{"formula": "SrV2(PO4)2F2", "sg": "P1", "xc": "r²SCAN+U", "remark": "the magnetic order is undecided", "largest atomic moment [μB]": 1.55, "magnetisation [T]": 0.25, "lead of parallel spins over the best other order [meV per magnetic atom]": 1}
{"formula": "Ir2MnHf3", "sg": "P-3m1", "xc": "r2SCAN", "largest atomic moment [μB]": 0.86, "magnetisation [T]": 0.00, "size of the spin polarisation at Fermi level [%]": 0.00, "lead of parallel spins over the best other order [meV per magnetic atom]": -9}
{"formula": "Co3B", "sg": "Pnma", "xc": "r2SCAN", "largest atomic moment [μB]": 1.52, "magnetisation [T]": 1.34, "size of the spin polarisation at Fermi level [%]": 62, "experiment": "ordered moment 1.116 μB (for Co, saturation magnetization), net moment 0.825 μB/atom (at a low temperature, on a bulk sample)"}
{"formula": "SrCaCoN2", "sg": "C2/m", "xc": "r2SCAN", "largest atomic moment [μB]": 1.63, "magnetisation [T]": 0.00, "lead of parallel spins over the best other order [meV per magnetic atom]": -177}
{"formula": "Gd2NaSe3", "sg": "Immm", "xc": "r2SCAN", "largest atomic moment [μB]": 7.06, "magnetisation [T]": 0.00, "size of the spin polarisation at Fermi level [%]": 0.00, "lead of parallel spins over the best other order [meV per magnetic atom]": -10}
{"formula": "Hf2NbMn8Al", "sg": "P3m1", "xc": "r2SCAN", "largest atomic moment [μB]": 3.03, "magnetisation [T]": 0.00, "size of the spin polarisation at Fermi level [%]": 0.00}
{"formula": "MnMg2F6", "sg": "P-31m", "xc": "r2SCAN", "largest atomic moment [μB]": 4.30, "magnetisation [T]": 0.00, "lead of parallel spins over the best other order [meV per magnetic atom]": -1}
{"formula": "rutile FeF2", "xc": "HSE06", "largest atomic moment [μB]": 3.46, "magnetisation [T]": 0.00, "lead of parallel spins over the best other order [meV per magnetic atom]": -20, "experiment": "ordered moment 4 μB (for Fe, 23 K); FeF2 (amorphous): saturation moment per atom 1.3 μB (film, approximate; saturated at high field, below 21 K, magnetization)"}